Simulation summary

With rev-vdW-DF2, we obtain for SiGeO4 in P-4m2 a formation energy per atom of -2.15 eV/atom.
With PET-OMat-S (machine-learned potential), we obtain for Ir3RhAl4 in Im-3m a mean atomic volume of 13.7 Å³ per atom.
Calculations on ordered Hf0.25Zr0.25Ti0.5S2 in Pm, monoclinic ((001)-plane biaxial strain: -3.6%) with PBE0+D3(BJ)-ATM (remark: doubtful: the step to a band edge, which was taken from another method's bands, may not hold here) yield a calculated lowest direct band-gap energy E_dir of 1.704 eV.
Calculations on B2 CoGa with DFT-PBEsol yield a DOS near EF (about ±0.2 eV) of 0.700 states/eV per atom and an avg. Fermi velocity vF of 2.651 10⁵ m/s.
Calculations on K4PCl in R-3m, rhombohedral with DFT-PBEsol (remark: without LO-TO splitting) yield a highest optical phonon frequency at Γ of 221 cm-1.
With SevenNet-0 (machine-learned potential), we obtain for BaCdMgTeO6 in F-43m, cubic (remark: without LO-TO splitting) a highest optical phonon frequency at Γ of 739 cm-1.
Calculations on CsSnClI2 in Pmmm, orthorhombic with DFT-HSE06 yield a calculated lowest direct band-gap energy E_dir of 2.467 eV.
With DFT (LDA), we obtain for Na6ZnSn2 in C2/m, monoclinic ((010)-plane biaxial strain: -0.8%) a calculated bandgap energy of 0.00 eV.
Calculations on rock salt cesium fluoride with DFT-r2SCAN yield a calculated lowest direct band-gap energy E_dir of 6.174 eV.
Calculations on BiInN2 in P4/mmm, tetragonal with LAK yield a calculated bandgap energy of 0.00 eV.
With AM05, we obtain for ordered PdNi3Ge3.5Si0.5 in Pm, monoclinic ((001) in-plane biaxial strain of +1%, no out-of-plane cell relaxation) a DOS near EF (about ±0.4 eV) of 0.319 states/eV per atom.
Calculations on pyrochlore lanthanum dititanate with DFT-r2SCAN yield a hole eff. mass (directional harmonic avg.) of 0.677 m_e.
With WC, we obtain for wurtzite CdTe in P63mc a mean atomic volume of 34.4 Å³ per atom. In experiments on CdTe (F-43m), the volume is 34.01 Å³/atom (diffraction).
Calculations on ordered MoSe0.5Te1.5 in P3m1, trigonal with GW (G₀W₀@PBE) yield a calculated bandgap energy of 0.81 eV.
Calculations on GaAlNP in R3m, rhombohedral with PET-OMat-S (machine-learned potential) yield a lowest zone-center optical phonon frequency (negative if imaginary) of 121.6 cm-1.
Calculations on TaPtTe4 in P2/m, monoclinic with rVV10 yield a DOS near EF (about ±0.2 eV) of 0.664 states/eV per atom.